Simulation summary

Calculations on PbHfSr2O6 (R3) with r2SCAN (remark: doubtful) yield a formation energy of -2.78 eV/atom.
With PET-OMAD-S (machine-learned potential), we obtain for CdHf4C3 (P63/mmc) (remark: without LO-TO splitting) a highest zone-center phonon of 627 cm-1.
With r2SCAN, we obtain for SnInTi6 (Pmm2) a lattice constant a of 4.779 Å, a lattice constant b of 5.706 Å, a lattice constant c of 5.268 Å, a density of 6.019 g/cm³ and a mean distance to the nearest neighbour of 2.838 Å.
Calculations on Zr5CrN6 (C2/m) with vdW-DF2 (remark: not the ground state) yield a density of states within about 0.4 eV of the Fermi level of 0.367 states/eV per atom, a spin polarisation near the Fermi level of -4.01 % and a largest spin moment on one atom of 2.192 μB.
With WC, we obtain for HgNiF6 (R-3) a volume of 11.8 Å³/atom.
Calculations on InLi2BS4 (I-4) with HSE06 yield a formation energy of -0.94 eV/atom.
Calculations on Cu4Hg2SnGeSe8 (Amm2) with PBEsol yield a density of 6.518 g/cm³, a mean distance to the nearest neighbour of 2.438 Å, a lattice constant a of 8.199 Å, a lattice constant b of 8.192 Å, a lattice constant c of 11.22 Å and a mean distance from the Se site to its 4 nearest neighbours of 2.489 Å.
Calculations on Mn3AlTe6 (Pm) (at 4.5 GPa) with PBEsol yield a lattice constant a of 6.669 Å, a lattice constant b of 3.840 Å, a lattice constant c of 9.190 Å, a density of 6.917 g/cm³, a mean distance to the nearest neighbour of 2.600 Å and a shortest distance from Te to its first shell of neighbours of 2.528 Å.
Calculations on TaTiMn4B2 (Amm2) with PBEsol yield a magnetic moment of 0.12 μB/atom.
Calculations on Sn6GeSi3 (R3m) with PBEsol yield a formation energy of 0.14 eV/atom.
Calculations on Sn4SO7 (R3) with revTPSS yield a median energy of the optical transitions of 5.679 eV.
Calculations on CaCuFeGe2 (I-4m2) (+2.4% biaxial strain in the (001) plane) with LDA (remark: not the ground state) yield a density of states within about 0.2 eV of the Fermi level of 0.749 states/eV per atom, a spin polarisation near the Fermi level of -33.71 % and a largest spin moment on one atom of 1.844 μB.
Calculations on IrMnZr (Imma) ((001) biaxial strain, ε = +0.75%) with PBEsol yield a magnetic moment of 0.00 μB/atom.
With LDA, we obtain for MnScAsO (P4/nmm) (↑↑ spin arrangement) (remark: doubtful) a magnetic moment of 0.35 μB/atom.
With PBEsol, we obtain for triclinic CuWO4 (P-1) (at 6 GPa) a density of states within about 0.4 eV of the Fermi level of 0.561 states/eV per atom.
Calculations on VNaCs2I6 (P-3m1) (+4.5% shear, axes [1-100] and [0001]) with r2SCAN yield a largest spin moment on one atom of 2.049 μB, an energy relative to the unstrained cell of 0.310 meV/atom and a shear stress of 0.056 GPa.
Calculations on C7H3ClN2O2 (P-1) (-0.8% uniaxial strain parallel to [010]) with r2SCAN+D3(BJ) yield a volume of 12.1 Å³/atom. Experiment gives unstrained C7H3ClN2O2 (P-1) a volume of 12.91 Å³/atom (294 K, diffraction).
With r2SCAN, we obtain for SnZnK2Se4 (I-42m) (remark: without LO-TO splitting) a highest zone-center phonon of 252 cm-1.
Calculations on Cd2SSe (R3m) with optPBE-vdW yield a volume of 23.0 Å³/atom.
Calculations on SnBa2Te3 (P-3m1) with mBEEF yield a volume of 40.5 Å³/atom.
With r2SCAN, we obtain for Cr3Ge (Fm-3m) (-1% biaxial strain in the (111) plane) a density of states within about 0.2 eV of the Fermi level of 0.618 states/eV per atom, a mean Fermi velocity of 2.411 10⁵ m/s, a spin polarisation near the Fermi level of -98.75 %, a largest spin moment on one atom of 2.776 μB, an orbital moment of the most magnetic element of -0.004 μB and an energy relative to the unstrained cell of 1.835 meV/atom.
Calculations on PrNiGe (P63/mmc) with PET-OMat-S (machine-learned potential) (remark: doubtful: it relaxed to a cell whose proportions differ from the given one's by over 8%) yield a volume of 20.7 Å³/atom.
Calculations on Al4Rh3Pt (Im-3m) with OFR2 yield a density of states within about 0.2 eV of the Fermi level of 0.531 states/eV per atom.
Calculations on NiCo4 (Immm) ((100) biaxial strain, ε = +0.8%) with r2SCAN yield a computed band gap of 0.00 eV.